First-principles data

Formula; Symmetry; System; lab value; Method; Remark; Volume per atom [Å^3/atom]
rhombohedral Cs1 I3 In1; R-3; +1.5% equibiaxial strain in (0001); -; MS0; -; 47
tetragonal Mn1 Rb1 Se2; I-4m2; -; -; DFT (PBEsol); -; 27
orthorhombic CsPbBr3 (cesium lead bromide); Amm2; -; CsPbBr3 (Pnma): volume 39.66 Å³/atom (293 K, diffraction); PET-OMat-S (machine-learned potential); doubtful; 42
C4H6N2O4; P-1; at 2 GPa; C4H6N2O4 (P-1) at ambient pressure: volume 9.08 Å³/atom (150 K, diffraction); r2SCAN+D3(BJ); -; 8
monoclinic Au2 Bi1 In2 Ni2 Sb1; Pm; -; -; DFT (PBEsol); -; 20
tetragonal Na2 O4 Rb1 Re1; I-4; -; -; DFT (PBEsol); -; 17
cubic Pt7 Si1; Fm-3m; -; -; PET-OMAD-S (machine-learned potential); -; 15
orthorhombic Hg1 Mg1 Se2; Pmmn; -; -; rev-vdW-DF2; -; 27
Ni3Au3Ga2; Pmmm; -; -; r2SCAN+rVV10; -; 14
ScRu2Co; P4/mmm; -; -; DFT (PBEsol); -; 14
Al5NAs2Sb2; R3m; -; -; DFT (r2SCAN); -; 23
monoclinic Hg1 Mg1 Se3 Te1 Zn2; Cm; Cm configuration, 67% heteroatomic pairs; -; DFT (PBEsol); -; 26
orthorhombic Co3 Fe1 Mn1 Ni3; Cccm; -; -; vdW-DF2; -; 12
KNaBi2Ti4O12; Amm2; -; -; hybrid DFT (HSE06); -; 13
monoclinic Na2 O5 Sn2; C2/m; -; -; DFT (PBEsol); -; 16
cubic C6 Hg1 N6 Ni1; Fm-3m; -; -; DFT (r2SCAN); -; 23
tetragonal Ag4 Al1 Sc5; P4/mmm; +0.75% equibiaxial strain in (100); -; DFT (r2SCAN); -; 20
tetragonal In2 Mg1 Pd5; I4/mmm; -; -; DFT (PBEsol); -; 16
A15 V3Pd; -; -; volume 14.07 Å³/atom (diffraction); r2SCAN+rVV10; -; 14
monoclinic Br1 Pd1 S1; C2/m; +1.5% equibiaxial strain in (001); -; r2SCAN+rVV10; -; 23
monoclinic Ag1 Hg1 In1 Te3; Cm; -; -; DFT (r2SCAN); -; 35
monoclinic NbOBr2 (niobium oxide dibromide); C2/m; -; -; HSE06+D3; -; 23
CsSrCO3F; P-6m2; -; -; hybrid DFT (HSE06); -; 18
tetragonal Ag1 Fe8; I4/mmm; -; -; DFT (r2SCAN); -; 12